First-principles data

K3NaOs2O9 (space group P63/mmc) was studied in r2SCAN, where its ΔE for O2 release equals 2.87 eV per molecule and its first-step weight loss due to O2 release equals 3.2 %. Within r2SCAN+rVV10, hexagonal ZnCsAs (space group P63/mmc) is found to have a formation energy per atom of -0.6 eV atom⁻¹. Within r2SCAN+rVV10, orthorhombic NaOH·2H2O (space group Pmm2) is found to have a minimum directional electron effective mass of 0.49 m_0, an effective electron mass mn* in the direction of largest mass of 0.52 m_0, an electron DOS mass of 0.51 m_0, an energy of the next band above the CBM at the same k-point, relative to the CBM of 2.26 eV, a minimum energy separation to the next conduction band for states near the CBM of 1.73 eV and a lowest hole effective mass in any crystal direction of 1.27 m_0. Within r2SCAN, cubic PtFeHf2 (space group Fm-3m) is found to have a volume per atom of 17 A^3/atom. Within r2SCAN+rVV10, monoclinic PdTl2I4Br2 (space group P21/c) is found to have a formation energy per atom of -0.5 eV atom⁻¹. Mn7Br13 (space group P1) was studied in r2SCAN+U+rVV10, where its volume per atom equals 27 A^3/atom. orthorhombic MnCoSi2N4 (space group P2221) (element: Mn) was studied in r2SCAN+U+V, where its average U value from linear response theory with r²SCAN equals 6.45 eV and its average intersite interaction V with the ligands from r2SCAN linear-response theory equals 0.68 eV. rhombohedral Ag2Na2KF5 (space group R-3m) was studied in r2SCAN+U, where its formation energy per atom equals -2.2 eV atom⁻¹. monoclinic KSH (space group P21/m) was studied in r2SCANh, where its volume per atom equals 23 A^3/atom. Within r2SCAN, trigonal PdK2F6 (space group P-3m1) is found to have a density of 3.81 g/cm3 and an E_coh of 3.57 eV atom⁻¹. Within HSE06, orthorhombic TaAgO3 (space group Pnma) is found to have a magnetization M of 0.0 μ_B/atom. tetragonal FeMn2LiO4 (space group I-4) was studied in r2SCAN+U, where its maximum on-site magnetic moment equals 3.98 Bohr magnetons, its Js equals 0.60 T and its energy by which FM order is favored over the best competing order equals -234 meV per magnetic atom. Within r2SCAN, orthorhombic BiCaRb (space group Pnma) is found to have a volume per atom of 40 A^3/atom. Within r2SCANh, monoclinic Bi2O5Te (space group Cm) is found to have a theoretical minimum direct band gap of 3.76 eV, a density of 7.98 g/cm3 and an E_hull (compound itself excluded from the hull) of 71 meV per atom. Experimentally, Bi2O5Te (Aem2) has a band gap of 3.21 eV. Experimentally, Bi2O5Te (smirnite, Aem2) has a density of 7.78 g/cm³ (specific gravity). Within PBEsol+DMFT at 600 K with a fixed double counting, cubic Fe9Ti3Si4 (space group Pm-3m) (double counting: fixed, kelvin: 600) is found to have a smaller of the magnetic-ion shares of the valence and conduction band edge states in DMFT, taken as 0 when no gap exists or a wide band sets it of 0.0 %. orthorhombic MnBiO3 (space group Pnma) was studied in r2SCAN+U, where its maximum on-site magnetic moment equals 3.41 Bohr magnetons, its Js equals 0.77 T and its energy by which FM order is favored over the best competing order equals 22.3 meV per magnetic atom. Experiment gives MnBiO3 (monoclinic perovskite, C2) an ordered moment of 3.2 μB (for Mn, 20 K, neutron powder diffraction). Experiment gives MnBiO3 (monoclinic perovskite, C2/c) a saturation moment per atom of 0.78 μB (ceramic, 5 K, magnetization). Within PBE, simmonsite (AlLiNa2F6) is found to have a magnetization M of 0.0 μ_B/atom. monoclinic Mg(ClO4)2·2H2O (space group C2/m) was studied in r2SCAN+rVV10, where its volume per atom equals 10 A^3/atom. hexagonal Fe9Mn3B2P4 (space group P-62m) was studied in PBE, where its maximum on-site magnetic moment equals 2.56 Bohr magnetons, its Js equals 1.52 T, its absolute spin polarisation at the Fermi level equals 36 % and its energy by which FM order is favored over the best competing order equals 66 meV per magnetic atom. tetragonal Ba3Ag2O4Br (space group P4/mmm) was studied in r2SCAN+rVV10, where its formation energy per atom equals -1.9 eV atom⁻¹. hexagonal PdLi5 (space group P6322) was studied in r2SCAN, where its density equals 2.47 g/cm3, its E_hull (compound itself excluded from the hull) equals 26 meV per atom, its E_coh equals 2.16 eV atom⁻¹ and its total density of states (TDOS) at EF equals 0.35 per eV per atom. monoclinic TlKO (space group C2/m) was studied in HSE06, where its theoretical minimum direct band gap equals 2.53 eV. Within r2SCAN, orthorhombic MoTi2B4 (space group Pmmn) is found to have a density of 5.82 g/cm3, an E_coh of 6.57 eV atom⁻¹ and a total density of states (TDOS) at EF of 0.232 per eV per atom. tetragonal SCl3F3 (space group I-4) was studied in r2SCAN+D4, where its volume per atom equals 25 A^3/atom.